CuClI (P-1), ordered, space group P-1, 54% unlike pairs
functional: r2SCAN
DOS within ~0.4 eV of EF: 0.514 states/eV per atom

UIr (P2₁/c), +1.5% strain applied along the [010] axis
functional: PBEsol
volume: 19.6 Å^3/atom
experimental value: unstrained UIr (P21): volume 20.57 Å³/atom (diffraction)

ordered GaSe₀.₅S₀.₅ (Cm), -1% strain applied along the [100] axis
functional: r2SCAN+D3(BJ)
volume: 23.4 Å^3/atom

SrSn3Ti4O12 (Amm2)
functional: r2SCAN
volume: 13.3 Å^3/atom

L12 Pd3Sn (Pm-3m)
functional: PBEsol
volume: 15.7 Å^3/atom
experimental value: volume 15.71 Å³/atom (diffraction)

NaCuMnSe₂ (Cm), +1.6% equibiaxial strain in (001), other strain components zero
functional: PBEsol
remark: doubtful
hole eff. mass (directional harmonic avg.): 0.336 m₀

KF₅ (I4₁/amd)
functional: HLE17
me*: 0.52 m₀

CsAuS (Cmcm)
functional: LDA
calculated direct gap Eg,dir: 1.805 eV